Simulation summary

crystal, space group, case, functional, remark, result, observed
brookite (TiO2), -, "(010)-oriented surface, d_slab = 13.8 Å", HSE06, -, conduction band minimum below the vacuum level 5.0 eV, TiO2 (phase not stated): electron affinity = 4.1 eV
KLiTaNbO6, "R3, #146", -, SevenNet-0 (machine-learned potential), -, elastic constant C11 111.2 GPa; elastic constant C12 63.99 GPa; elastic constant C13 40.00 GPa; elastic constant C33 189.0 GPa; elastic constant C44 -143.6 GPa; Γ-point frequency of the computational cell's topmost phonon branch 897.5 cm⁻¹, -
orthorhombic PdSi, -, "(010)-oriented surface, d_slab = 6.9 Å", PBEsol, -, density of electronic states g(E) within roughly 0.2 eV on either side of the Fermi level 0.406 states/eV per atom, -
tetragonal Bi2Pd, -, -, RPBE, -, density of electronic states g(E) within roughly 0.2 eV on either side of the Fermi level 0.411 states/eV per atom; mean Fermi speed 8.885 10⁵ m/s, -
ZrTe2O8, "P-3m1, #164", -, PBE+D3(BJ), -, me* 0.59 m0, -
D022 NbAl3, I4/mmm, -, PBE, -, volume per atom 16 Å^3/atom, -
In3GaP4, R3m, -, PBEsol, -, theoretical direct band gap 0.485 eV, "In0.75Ga0.25P (P63mc): band gap = 1.6 eV (nanostructure, 10 K, photoluminescence assigned to band-to-band emission)"
Ge2PBr, -, "neutral vacant germanium site (5-fold site) in a sheet, 32-atom simulation cell, biaxially strained in-plane by +2%", PBEsol, doubtful, E_vac − E_VBM 5.4 eV, -
Co3Ag, "Pmmn, #59", "(100)-oriented surface, d_slab = 6.2 Å", PBEsol, -, density of electronic states g(E) within roughly 0.2 eV on either side of the Fermi level 0.987 states/eV per atom; spin polarisation of the electronic states near the Fermi level -70.97 %; largest local spin magnetic moment μ_spin 1.852 Bohr magnetons, -
M'-YTaO4, -, "(010)-oriented surface, d_slab = 11.1 Å", MACE-MPA-0 (machine-learned potential), -, surface formation energy 0.6 J m⁻², -
CoNi2S4, Fddd, "Al substituting for Co, 1 in 4", RPBE, -, density of electronic states g(E) within roughly 0.4 eV on either side of the Fermi level 0.552 states/eV per atom, -
HfTiSi2O8, "Cmmm, #65", -, PBE, -, unit-cell edge length a 6.329 angstrom; cell length b 6.473 angstrom; c lattice constant 5.773 angstrom, -